Computed values

Within r2SCAN, orthorhombic La4ZnTe3 (space group Cmmm) is found to have a middle principal plasma frequency normalised by the highest of 0.70, a fraction of incident solar radiation absorbed by a flat surface of 56 %, a visible light transmission (VLT) at 10 nm film thickness of 66 %, a negative of the ratio of the real to the imaginary part of the permittivity at 633 nm of 0.17, a power reflection coefficient at 633 nm of 36 % and a reflectivity difference ΔR between polarisations at λ = 633 nm of 9 points.
Within r2SCAN, cubic Mn3ZnC (space group Pm-3m) is found to have a G-modulus of 92 GPa and an E-modulus of 221 GPa.
the rhombohedral Ag6Cd(11-20) surface (space group R-3) was studied in r2SCAN, where its work function φ equals 4.22 eV.
perovskite DyInO3 was studied in r²SCAN+rVV10, harmonic, where its minimum optical phonon frequency at q = 0 (r2SCAN, imaginary given as negative) equals 28 1/cm, its ω_max(Γ) (r2SCAN, no LO-TO splitting) equals 639 1/cm, its softest cell-doubling zone-boundary phonon in r2SCAN (imaginary frequencies given as negative) equals -24 1/cm, its r2SCAN most negative phonon frequency (0 if no imaginary modes) equals -24 1/cm and its upper limit of the r2SCAN phonon spectrum equals 665 1/cm.
the orthorhombic SrCeO3(101) surface (space group Pnma) was studied in PBEsol, where its surface energy per unit area equals 0.89 J m⁻².
Within r2SCAN, monoclinic Bi3O5 (space group C2/m) is found to have an E_f of -1.15 eV per atom.
Within r2SCAN, orthorhombic Sc2GaAs (space group Cmcm) is found to have a minimum over directions of the phonon-limited resistivity ρ at room temperature (r2SCAN, with SOC correction if any) of 24.23 μΩ-cm.
hexagonal CaCuAs (space group P63/mmc) was studied in r2SCAN, where its E_f equals -0.95 eV per atom.
tetragonal NaSrHg (space group I4/mmm) was studied in Meep, on r²SCAN+rVV10, where its WGP extinction ratio at 365 nm equals 5.8 dB and its transmission of the wire grid at 365 nm equals 49 %.
RhAuBi4 (space group C2/m) was studied in r²SCAN+rVV10, where its net spin moment equals 0.00 μB/atom.
cubic Y3InN (space group Pm-3m) was studied in r2SCAN, where its E_f equals -1.18 eV per atom.
ZrTaN (space group P4/nmm) was studied in PBEsol, where its G-modulus equals 102 GPa and its E-modulus equals 267 GPa.
In experiments on HfO2 (phase not stated), the band gap is 5.8 eV (approximate). cotunnite HfO2 was studied in HSE06, where its calculated bandgap energy equals 4.98 eV.
the orthorhombic ZrTi2Ni(132) surface (space group Cmcm) (no spin) was studied in r2SCAN, where its work function φ equals 3.74 eV.
Within r²SCAN+rVV10, tetragonal InGe2Bi (space group I-42d) is found to have a lowest Grüneisen coefficient of Brillouin-zone-centre vibrations with frequencies exceeding 50 cm⁻¹ of -0.58, a mode Grüneisen parameter γi for the highest zone-centre optical mode of 1.53, a pressure derivative of the highest Raman-active phonon frequency of 6.94 cm⁻¹ per GPa, a dω/dP of the highest-frequency Γ-point mode of 6.94 cm⁻¹ per GPa, a maximum zone-center phonon frequency without the nonanalytic correction of 221 1/cm and a bulk modulus K under hydrostatic loading of 49 GPa.
Within r2SCAN, orthorhombic Sr2Al6O11 (space group Pnnm) is found to have a mass density of 3.79 g/cm^3, an energy relative to competing phases of -3 meV per atom and an energy of cohesion of 6.30 eV per atom.
Ir2TiAl (space group I4/mmm) was studied in r2SCAN, where its rms electron velocity at the Fermi level equals 7.61 10⁵ m/s, its ωp,a equals 1.30 eV, its plasma frequency ωp along b equals 1.30 eV and its plasma frequency along the c axis equals 8.22 eV.
Within r²SCAN+rVV10, orthorhombic Bi2MoO6 is found to have a G-modulus of 51 GPa and an E-modulus of 118 GPa.
Within a symmetry test for piezoelectricity, orthorhombic K2MnBr5 (space group Cmcm) is found to have a maximum electromechanical coupling coefficient k_t² of 0.0 %, a maximum longitudinal piezoelectric coefficient d33 of 0.0 pC/N, an unsigned longitudinal piezoelectric modulus d in the c direction of 0.0 pC/N, a largest e33 over all crystal orientations of 0.00 C/m2, a largest transverse piezoelectric stress coefficient e31,f of a film clamped in plane of 0.00 C/m2 and a maximum longitudinal piezoelectric voltage coefficient of 0.0 mV m/N.
Experiment gives LaAuO3 (Pbcm) a volume of 15.02 Å³/atom (diffraction). Within HSE06, monoclinic LaAuO3 (space group C2/m) is found to have an average volume per atom of 15.3 Å³ per atom.
monoclinic YMoN3 (space group C2/c) was studied in HSE06, where its calculated min. direct gap equals 3.24 eV.
Within HSE06, cubic MgHg3Te4 (space group P-43m) (temperature: 300) is found to have a lattice thermal conductivity along the most conductive direction at room temperature from the Boltzmann transport equation with HSE06 of 1.15 W/mK, an average isotopically pure lattice thermal conductivity at room temperature (BTE, HSE06) of 1.15 W/mK, a 4ph share of the total scattering rate of heat-carrying phonons at room temperature (HSE06 phonon BTE) of 39.5 %, a κ-weighted median phonon MFP (HSE06, BTE, 300 K) of 97.7 nm, an a-axis lattice thermal conductivity at room temperature (BTE, HSE06) of 1.15 W/mK and a κ_lat along the b axis at room temperature from the phonon Boltzmann equation in HSE06 of 1.15 W/mK.
orthorhombic ZrSe5 (space group Cmcm) was studied in r²SCAN+D4, where its mass density equals 5.05 g/cm^3, its energy relative to competing phases equals 35 meV per atom and its electronic density of states at the Fermi level N(EF) equals 0.00 per eV per atom.
Within r²SCAN+rVV10, at 300 K with vibrations, hexagonal Ba5Bi3 (space group P63/mcm) is found to have a vibrationally corrected r²SCAN volume at room temperature of 44.88 Å³ per atom.